DFT results

Q: What does r2SCAN give for rock-salt YS (space group Fm-3m)?
A: The mean atomic volume is 21.1 Å³/atom.
Experiment gives YS (Fm-3m) a volume of 20.65 Å³/atom (diffraction).

Q: What does r2SCAN+U+rVV10 give for NaNiIO6 (space group P312)?
A: The mean atomic volume is 11.9 Å³/atom.

Task: estimate the r2SCAN result for Ruddlesden–Popper Sr4Ti3O10.
Answer: mean atomic volume 12.6 Å³/atom

Q: What does r2SCAN give for UCoSn (space group P-62m)?
A: The mean atomic volume is 19.6 Å³/atom.

Q: What does r2SCAN give for Fe5Ga2Si (space group I4/mmm)?
A: The mean atomic volume is 12.2 Å³/atom.

Q: What does r2SCAN give for Zn4Ta2O9 (space group P-3c1)?
A: The mean atomic volume is 10.9 Å³/atom.

Task: estimate the r2SCAN result for Hf2Zr3Ge4 (space group P2_1/c).
Answer: mean atomic volume 19.1 Å³/atom

Task: estimate the r2SCAN result for LaCu3Al2 (space group Cmmm).
Answer: mean atomic volume 16.9 Å³/atom

Q: What does r2SCAN+rVV10 give for Bi3InSe6 (space group P2_1/m)?
A: The mean atomic volume is 28.4 Å³/atom.

Task: estimate the r2SCAN+rVV10 result for NiMnIn2O6 (space group P21/c).
Answer: mean atomic volume 10.2 Å³/atom

Q: What does r2SCAN give for Zr3Si2 (space group P4/mbm)?
A: The mean atomic volume is 18.7 Å³/atom.

Q: What does r2SCAN give for Sr7Pb3N2 (space group Cmmm)?
A: The mean atomic volume is 29.6 Å³/atom.